At the HSE06@PBE level, Sb₂O₃ in Pccn (-0.75% [001] uniaxial strain) shows a theoretical smallest direct gap of 2.786 eV. As measured, unstrained Sb2O3 (Pccn) has a band gap of 3.32 eV (powder, UV-Vis diffuse reflectance).

At the DFT-PBEsol level, stannite-type Cu₂HgGeS₄ (-2% [100] uniaxial strain) (remark: doubtful: the gap is so narrow that the bands may be crossed or inverted) shows a theoretical smallest direct gap of 0.022 eV. When unstrained Cu2HgGeS4 (high-temperature orthorhombic, Pmn21) is measured, the band gap is 1.6 eV.